DFT results

ordered Cd0.5Zn0.5 in Pm-3m, #221 was studied in TM, where its atomic volume equals 17.4 Å³/atom.

Within B1WC, Ba2CN2H2 in P-3m1 is found to have an atomic volume of 19.9 Å³/atom.

Mn3Zn11 in Immm, #71 ((001) in-plane biaxial strain of -1%) was studied in MACE-MPA-0 (machine-learned potential), where its atomic volume equals 14.7 Å³/atom.

Within r²SCAN, CuFeBi in P4/nmm, #129 (+1.6% uniaxial strain parallel to [001]) is found to have an atomic volume of 17.7 Å³/atom.

Nb3Pd2 in I4/mmm, #139 was studied in r²SCAN, where its atomic volume equals 16.5 Å³/atom.

Within PBEsol, NiIrGe2 in P21/m, #11 is found to have an atomic volume of 13.9 Å³/atom.

Within PET-OMat-S (machine-learned potential), NiIr2Cu5 in Pmmm, #47 is found to have an atomic volume of 12.5 Å³/atom.

TaPtTe5 in Cmcm, #63 ((010) in-plane biaxial strain of +3%) was studied in rev-vdW-DF2, where its atomic volume equals 29.1 Å³/atom.

Within PET-OMAD-S (machine-learned potential), In2ZnTe2 in P21/m is found to have an atomic volume of 27.9 Å³/atom.

Ca3LaPd4 in P4/mmm, #123 was studied in SOGGA, where its atomic volume equals 21.5 Å³/atom.

Within PBEsol, Y2Ni3 in Cmce, #64 is found to have an atomic volume of 16.8 Å³/atom.

C7H6N2 in P21 was studied in PET-OMAD-S+D3(BJ) (machine-learned potential), where its atomic volume equals 8.9 Å³/atom. Experimentally, it has a volume of 9.55 Å³/atom (110 K, diffraction).

GeTe3 in P4/mmm was studied in PBEsol, where its atomic volume equals 28.9 Å³/atom.

Within r²SCAN, GaAl2B2Sb5 in R3m, #160 (R3m-ordered, unlike-pair fraction 10%) is found to have an atomic volume of 24.8 Å³/atom.

Within vdW-DF3-opt1, La2Rh3Cd in R-3m, #166 is found to have an atomic volume of 19.8 Å³/atom.

In4NP2As in P3m1, #156 was studied in optPBE-vdW, where its atomic volume equals 24.8 Å³/atom.

Within r²SCAN, theta-Al2O3 is found to have an atomic volume of 9.4 Å³/atom. As measured, Al2O3 (C2/m) has a volume of 9.37 Å³/atom (diffraction).

Within HSE06, Pd2AlSn in P21/c, #14 (-0.8% uniaxial strain parallel to [001]) is found to have an atomic volume of 17.2 Å³/atom.

Co2Ni2AgAl5 in P2/m was studied in PBEsol, where its atomic volume equals 12.4 Å³/atom.

Hf6RhGa2 in P-62m, #189 was studied in PBEsol, where its atomic volume equals 19.0 Å³/atom.

Within r²SCAN, MgLaIrGe2 in F222, #22 (I-4m2 atomic arrangement) is found to have an atomic volume of 19.7 Å³/atom.

Ti3Sn in Cmcm, #63 (at 4 gigapascals) was studied in PET-OMAD-S (machine-learned potential) (remark: doubtful: it relaxed to a cell whose proportions differ from the given one's by over 8%), where its atomic volume equals 16.7 Å³/atom.

Al2B2P3Sb in P3m1 was studied in OFR2, where its atomic volume equals 17.1 Å³/atom.

C4O2S4 in P21/c, #14 (at 1.5 gigapascals) was studied in r2SCAN+D3(BJ)-ATM, where its atomic volume equals 15.3 Å³/atom. When C4O2S4 (P21/c) at ambient pressure is measured, the volume is 17.27 Å³/atom (293 K, diffraction).